| Formula | Symmetry | System | Theory | Volume per atom [A^3/atom] | observed |
|---|---|---|---|---|---|
| KYO2 | P63/mmc, #194 | - | PBEsol | 15.7 | - |
| Ga4NAs3 | Pmm2, #25 | - | GFN1-xTB (tight binding) | 20.7 | - |
| MgCdSn2O6 | Pm | - | HSEsol | 13.8 | - |
| Mg2PbZnSe4 | I-42m | - | r2SCAN | 28.1 | - |
| Na3UO4 | I4/mmm, #139 | - | MACE-MPA-0 (machine-learned potential) | 14.0 | - |
| BaAgSeF | P4/nmm, #129 | +2% uniaxial strain parallel to [100] | r2SCAN | 22.6 | - |
| RuCu3 | Pmmm | - | TM | 12.0 | - |
| Sn2C | I-4m2, #119 | - | LDA | 21.2 | - |
| yttrium monoaluminate | Imma, #74 | -3% uniaxial strain parallel to [100] | PET-MAD-S 1.6 (machine-learned potential) | 10.0 | unstrained YAlO3 (P63/mmc): volume = 12.34 Å³/atom (diffraction) |
| Hf3SnH | Pm-3m, #221 | - | r2SCAN+SOC | 17.3 | - |
| Ag2InGaBr4I4 | P1, #1 | - | PBEsol | 36.7 | - |
| TaWMo2C4 | P2/m, #10 | - | HSE06 | 10.4 | - |